Within PBEsol+D3(BJ), ordered Cs0.2Rb0.8I (R-3m) is found to have a calculated maximum bandgap in the neighbourhood of the Fermi energy of 3.721 eV and a calculated energy gap between occupied and unoccupied states of 3.721 eV.
A neutral arsenic vacancy defect (Vac(As)) in La2AsTe (R-3m) (supercell size: 28 atoms) was studied in r²SCAN, where its mean density of states in a window of roughly ±0.4 eV centred on EF equals 0.484 states/eV per atom.
SrYPb6 (Fm-3m) was studied in r²SCAN, where its mean density of states in a window of roughly ±0.4 eV centred on EF equals 0.480 states/eV per atom.
Within rVV10, neutral hydrogen in an interstitial position (H(i)) in La2PtSi2 (C2/m) (supercell size: 30 atoms) (remark: doubtful: the average over energy may be far from the value at the Fermi level itself, and can even change the other way) is found to have a mean density of states in a window of roughly ±0.4 eV centred on EF of 0.621 states/eV per atom.
Within r²SCAN+D3(BJ), nitrogen substituting for oxygen (N(O)) (next to 2 Al and 1 Ti) in Al4TiGeO10 (Amm2) (1-in-30 replacement) is found to have a net magnetic moment of the simulation cell (spin only) of 1 μB and a maximum spin magnetic moment on a single atom of 0.607 μB.
Within GGA-PBEsol, glaserite-type K3YbV2O8 is found to have a length of lattice vector a of 5.872 Å and a lattice parameter c of 7.520 Å. Experiment gives it a = 5.845, c = 7.569 Å (single crystal, 293 K, single-crystal X-ray diffraction).
Within HLE16, Cd4HgS3Se2 (R3m) is found to have a calculated bandgap of 1.4 eV.
Within r²SCAN+D3(BJ)-ATM, a sheet of Mo5S6Se4 (Cm) (2 layers) is found to have a VBM depth below vacuum of 5.5 eV.
Within HSE, antimony substituting for phosphorus (Sb(P)) in NiAs-type AlP (1-in-18 replacement) (remark: doubtful: it includes the strain energy of another functional's geometry) is found to have an energy of substitution of 1.5 eV.
Within MS1, MgLa3Zn4 (R-3m) is found to have a mean density of states in a window of roughly ±0.2 eV centred on EF of 0.757 states/eV per atom.
Within MS1, Cu4CoSi2S7 (C2) (remark: not the ground state) is found to have a magnetization M of 0.2 μB/atom.
Within r²SCAN, Hg substituting for In (site 1 of 2) in In2AlP3 (C2221) (1 in 8) is found to have a length of lattice vector a of 5.747 Å, a cell parameter along the b axis of 17.22 Å, a lattice parameter c of 5.766 Å, an average distance from the impurity site to the 4 nearest atoms of 2.558 Å and a change in cell volume per atom of -0.228 %.